1. WTi3N4 (Pmm2): DFT-HSE06 theoretical band gap 0.00 eV
2. monoclinic lanthanum scandium tantalum oxide (LaScTa2O8) (No. 5), (100)-plane biaxial strain: -3%: DFT-HSE06 theoretical band gap 5.35 eV
3. trigonal lanthanum manganese niobium oxide (LaMnNbO6) (No. 149): r2SCAN+rVV10 theoretical band gap 2.64 eV
4. Zn2Ge2P2SbAs (P1), +2.4% biaxial strain in the (001) plane, other dimensions held: DFT-PBEsol theoretical band gap 0.16 eV
5. monoclinic tin germanide (SnGe5) (No. 8): r2SCAN+rVV10+SOC theoretical band gap 0.00 eV
6. trigonal Zr3S4Te2 (No. 156), (0001)-plane biaxial strain: -3%: LDA (VWN) theoretical band gap 0.00 eV
7. orthorhombic lanthanum titanium carbide (LaTiC) (No. 59), using the LaScC cell parameters: DFT-HSE06 theoretical band gap 0.00 eV
8. cubic zirconium oxide (Zr4O) (No. 221): DFT-HSE06 theoretical band gap 0.00 eV
9. orthorhombic zirconium tantalum niobium germanide (Zr2TaNbGe2) (No. 71), (001)-plane biaxial strain: +3%: DFT (LDA) theoretical band gap 0.00 eV
10. cubic copper zinc telluride (CuZn3Te4) (No. 215), (110)-plane biaxial strain: +1%: r2SCAN+SOC theoretical band gap 0.00 eV
11. AgGeBi (P3m1), on the lattice of AuGeBi: DFT-PBEsol theoretical band gap 0.00 eV
12. orthorhombic zinc silicon nitride (No. 33), under +1.8% shear between [001] and [100]: DFT-r2SCAN theoretical band gap 3.86 eV
13. tetragonal germanium phosphide (No. 107), using the SnP cell parameters: DFT-PBEsol theoretical band gap 0.00 eV; vs expt.: unstrained GeP (C2/m): band gap = 0.9 eV
14. cubic scandium hafnium oxide (Sc2Hf2O7) (No. 227): DD-RSH-CAM theoretical band gap 4.71 eV
15. cubic Nb-Ni compound NbNi5 (No. 216), at 2 GPa: DFT-HSE06 theoretical band gap 0.00 eV
16. SrMg2Bi2 (I4/mmm), -1% biaxial strain in the (001) plane: GW (G0W0@r2SCAN) theoretical band gap 0.62 eV
17. Cd5S3Se2 (I-4m2), +1% uniaxial strain along [001]: DFT-r2SCAN theoretical band gap 1.23 eV
18. tetragonal hafnium gallium antimonide (Hf2GaSb3) (No. 115), using the Hf2SnSb3 cell parameters: DFT-HSE06 theoretical band gap 0.00 eV
19. monoclinic indium aluminum selenide (InAlSe3) (No. 9): evGW@r2SCAN theoretical band gap 2.80 eV
20. tetragonal Y-Ru-Pd compound Y4Ru3Pd (No. 123): PBEsol+SOC theoretical band gap 0.00 eV
21. rhombohedral aluminum monotelluride (No. 166), (0001)-plane biaxial strain: +0.75%: r2SCANh theoretical band gap 1.69 eV
22. GaAl2As2Sb (P3m1): PBEsol+SOC theoretical band gap 0.00 eV
23. Na6OTe2 (Fm-3m): GW (G0W0@HSE06) theoretical band gap 2.03 eV
24. trigonal GePb2 (No. 156): DFT-PBEsol theoretical band gap 0.00 eV
25. rhombohedral strontium carbonate (No. 160), (11-20)-plane biaxial strain: -2.25%: DD-r2SCANH theoretical band gap 8.35 eV
26. monoclinic W2SnSe4STe (No. 8): DFT-HSE06 theoretical band gap 0.53 eV
27. orthorhombic Cd3Zn2Se2Te3 (No. 44), (010)-plane biaxial strain: -1%: r2SCAN+D3(BJ)-ATM+SOC theoretical band gap 0.87 eV
28. Na2AgCl3 (Immm), +2% biaxial strain in the (001) plane, other dimensions held: DFT-HSE06 theoretical band gap 3.97 eV
29. wurtzite boron phosphide (No. 186): HSE03 theoretical band gap 1.53 eV; vs expt.: BP (F-43m): band gap = 2.0 eV (298 K)
30. tetragonal Hf-Ti-Ga compound HfTi2Ga (No. 123): WC theoretical band gap 0.00 eV
31. chalcopyrite silver aluminum selenide (No. 122): evGW@r2SCAN theoretical band gap 2.75 eV; vs expt.: band gap = 2.55 eV (chalcopyrite)
32. rhombohedral lanthanum chromium cobalt oxide (La2CrCoO6) (No. 148): HSE03 theoretical band gap 1.59 eV